We ran LDA on a (100) slab of VNbSe4 (Cmmm) (4.3 Å thick film) and found that its E_vac − EF is 5.20 eV.

When a (100) slab of ordered Mg0.8Zn0.2S (C2/m) (15.9 Å thick film) is calculated with r2SCAN (remark: doubtful: it includes the strain energy of another functional's geometry), the specific surface energy is 1.24 J m⁻².

We ran rev-vdW-DF2 on a 2D form of tellurobismuthite (bismuth telluride) (1 layer thick) and found that its energy of cleavage is 0.35 J m⁻².

When MgCd4ZnSe5S (Pm) is calculated with LDA, the average volume per atom is 25.4 Å^3/atom.

When a (10-11) slab of hcp rhodium (8.3 Å thick film) is calculated with SevenNet-0 (machine-learned potential), the specific surface energy is 1.84 J m⁻².

When TiCuAl2 (Imm2) is calculated with PBE, the E_form is -0.19 eV/atom.

We ran rev-vdW-DF2 on a 2D form of ZrSn2S6 (C2/m) (1 layer thick) and found that its electron affinity (EA) is 5.90 eV.

We ran rigid-ion Morse (force field) on Ti2GeO6 (C2) (remark: doubtful) and found that its bulk elastic modulus is 97 GPa.

We ran PBE on a (11-20) slab of InAu2Bi (P-6m2) (8.8 Å thick film) and found that its E_vac − EF is 4.22 eV.

We ran r2SCAN on Ca3LaSi8 (P-4m2) and found that its lattice parameter along the a axis is 4.337 Å and its lattice parameter c is 13.42 Å.

We ran PBE+D3(BJ) on a (010) slab of In2AlPSb2 (Cm) (8.8 Å thick film) and found that its VBM depth below vacuum is 4.93 eV.

We ran optB88-vdW on a (010) slab of NiCu5 (Cmmm) (5.3 Å thick film) and found that its E_vac − EF is 4.77 eV.

When Br substituting for Se (site 1 of 5) in In6Ga2Se5S3 (Pm) (20% Br) is calculated with PBE0 (remark: doubtful), the total spin moment per cell is 0.250 μ_B and the largest on-site spin moment is 0.028 μ_B.

We ran PBE on a neutral vacant germanium site (site 5 of 6) in ordered Sn0.25Ge0.75 (P3m1) (supercell size: 32 atoms) and found that its mean radial displacement of the defect's first coordination shell (positive outward) is -0.136 Å and its maximum atomic displacement in the host lattice is 0.756 Å.

We ran LDA on rock-salt YN (Fm-3m) and found that its longitudinal sound velocity vl (polycrystalline) is 7.748 km s⁻¹, its shear sound speed (polycrystalline) is 4.721 km s⁻¹ and its Debye temperature from elastic constants is 643.4 K.

When In6Se5S (Cm) is calculated with PBE+D3(BJ), the calculated smallest valence-to-conduction band gap at the same k-point is 0.350 eV.

When GaAl2AsSb2 (P3m1) is calculated with HSE06@PBE, the calculated band gap is 0.75 eV.

When a (001) slab of rock-salt silicon carbide (4.1 Å thick film) is calculated with PBE+D3, the density of electronic states g(E) within roughly 0.2 eV on either side of the Fermi level is 0.558 states/eV per atom.

We ran PET-MAD-S 1.6 (machine-learned potential) on face-centered cubic iridium and found that its average volume per atom is 14.3 Å^3/atom. When it is measured, the volume is 14.15 Å³/atom (diffraction).

When a (110) slab of zinc-blende Si0.5Ge0.5 (F-43m) (H-terminated 3.9 Å slab) is calculated with PBEsol, the z_max − z_min of the non-H nuclei in the slab is 1.921 Å and the minimum interatomic distance excluding H atoms is 2.384 Å.

When a (110) slab of Fe2PtPd (Pmmm) (4.3 Å thick film) is calculated with PBEsol, the net magnetization is 1.75 Bohr magnetons per atom.

When a (100) slab of YSc4N5 (C2/m) (18.8 Å thick film) is calculated with rev-vdW-DF2 (remark: doubtful: it includes the strain energy of another functional's geometry), the specific surface energy is 3.12 J m⁻².

We ran PBE+D3 on a (11-20) slab of GaAl2Sb3 (P3m1) (6.6 Å thick film) and found that its VBM depth below vacuum is 4.79 eV.

When a (11-20) slab of GaAlNP (P3m1) (5.2 Å thick film) is calculated with HSEsol, the calculated band gap is 2.03 eV.

When a (100) slab of HfNiSi2 (Pmn21) (5.8 Å thick film) is calculated with PBE, the E_vac − EF is 4.25 eV.

We ran PBEsol on a (010) slab of ordered Ta0.5Nb0.5C (C2/m) (4.7 Å thick film) and found that its density of electronic states g(E) within roughly 0.2 eV on either side of the Fermi level is 0.617 states/eV per atom.

We ran PET-OMAD-S (machine-learned potential) on a neutral In vacancy in Ag6InSn (P4/mmm) (32-atom cell, from the pure elements) and found that its formation enthalpy is 1.21 eV.

We ran LDA on neutral antisite zirconium on the titanium sublattice in ordered Zr0.5Ti0.5SeTe (P2/m) (-0.8% biaxial strain in the (001) plane of the ordered structure, 24-atom supercell) and found that its density of electronic states g(E) within roughly 0.4 eV on either side of the Fermi level is 0.332 states/eV per atom.

When Ag substituting for Ti (site 3 of 3) in Ti3Ta3Al2C4 (P3m1) (8.33% Ag) is calculated with r2SCAN, the density of electronic states g(E) within roughly 0.4 eV on either side of the Fermi level is 0.336 states/eV per atom.

When a neutral hydrogen interstitial defect in Si2CO6 (C2) (supercell size: 36 atoms) is calculated with PBE0@PBE, the calculated HOMO-LUMO gap is 4.447 eV, the total spin moment per cell is 1 μ_B and the largest on-site spin moment is 0.280 μ_B.

We ran SevenNet-0 (machine-learned potential) on the (0001) surface of corundum-type Ti2O3 (R-3c) (4.6 Å film) and found that its specific surface energy is 0.98 J m⁻².

When a neutral Al vacancy (site 2 of 6) in Al2PAs (Pm) (24-atom cell, from the pure elements) is calculated with rSCAN (remark: doubtful: it includes the strain energy of another functional's geometry), the formation enthalpy is 3.90 eV.